DFT results

r2SCAN+rVV10 run on Be3Te2Br2 (I-42d) finished: atomic volume = 23.6 Å³/atom
r²SCAN run on Cu4LaRh (Cmmm, No. 65) finished: atomic volume = 15.6 Å³/atom
r²SCAN run on Ba2IrTaO6 (Fm-3m), (110) surface finished: γ_surf = 1.71 J m-2
r²SCAN run on ThPt2Al3 (P6/mmm) finished: ρ = 10.71 g cm⁻³, energy of cohesion = 5.76 eV per atom, DOS at the Fermi level = 0.357 per eV per atom
r²SCAN run on Ag3Hg3Sn4O12 (P-62m) finished: ρ = 7.61 g cm⁻³, energy relative to competing phases = 131 meV/atom, energy of cohesion = 3.62 eV per atom, DOS at the Fermi level = 0.22 per eV per atom
r²SCAN run on BaCNi (Pnma, No. 62) finished: ΔHf = 0.14 eV per atom
r²SCAN run on Cu9Rb2S6 (P2, No. 3) finished: ΔHf = -0.48 eV per atom
r²SCAN run on CaGe3La(0 1 0) (Cmcm, No. 63) finished: γ_surf = 0.53 J m-2
r²SCAN run on UCu2Si2 (I4/mmm) finished: ΔHf = -0.43 eV per atom
r²SCAN run on Pt5SnP (P4/mmm) finished: ΔHf = -0.41 eV per atom
r²SCAN run on Pt5Si2 (C2/c) finished: ρ = 16.19 g cm⁻³, energy of cohesion = 5.94 eV per atom, DOS at the Fermi level = 0.33 per eV per atom
HSE (25% exact exchange, 33% in cubic BN) defect energies in mass action run on carbon-doped BP with a dopant concentration of 10^17.11 cm⁻³, annealed at 700 °C after growth at 1050 °C, an anion share of 0 and a hydrogen pressure of 10^−1 bar finished: log₁₀ of the free-hole density nh in cm⁻³ = 17.05, log₁₀(compensating charge density/cm⁻³) = 15.06, supersaturation (μ − μ_sat) = -0.0175 eV
r²SCAN run on Ge3NdNi (I4mm, No. 107), H interstitial (remark: 4f moments left out) finished: binding energy of a single interstitial H atom = -0.92 eV, relaxation volume Ω_rel of an interstitial hydrogen atom = 5.0 Å^3, change in the cell's net magnetic moment due to a single hydrogen interstitial = 0.00 μB
r²SCAN run on SnSi2O6 (C2) finished: ΔHf = -2.49 eV per atom
r²SCAN run on B9C2Cs2N7 (Amm2, No. 38) finished: ΔHf = -1.06 eV per atom
RPBE run on As5Cu4Zr2(1 1 6) (I4/mmm, No. 139) finished: hydrogen adsorption energy calculated with the RPBE functional = -0.38 eV, *CH3 adsorption energy ΔE from RPBE = 0.59 eV, H adsorption energy minus CH3 adsorption energy (RPBE) = -0.97 eV
PBEsol run on GaAs: GaAs with 3 As removed, in charge state −1, structure c16559 finished: E − E_initial = -0.35 eV
r²SCAN run on BiBr4O4Y3 (Pmm2, No. 25) finished: ΔHf = -2.74 eV per atom
r²SCAN run on NaBa2CaH7 (P1) finished: atomic volume = 16.8 Å³/atom
PBEsol ΔSCF, scaled to measurement run on CaN7Si4Y (P63, No. 173) finished: lowest Ce³⁺ 4f–5d absorption energy = 2.41 eV, Eem(Ce³⁺, 5d → 4f) = 1.88 eV
r2SCAN+rVV10 run on Ba8Ge8H3(1 0 -1) (Pm, No. 6) finished: γ_surf = 0.72 J m-2
r²SCAN run on Al4SrTh (P6/mmm, No. 191) finished: ρ = 4.60 g cm⁻³, energy relative to competing phases = 29 meV/atom, energy of cohesion = 4.06 eV per atom, DOS at the Fermi level = 0.35 per eV per atom
r²SCAN run on As2CsNi2 (I4/mmm, No. 139) finished: ΔHf = -0.45 eV per atom
G0W0 with spin-orbit coupling run on PbAs2O6 (P-31m) finished: calculated band gap = 4.51 eV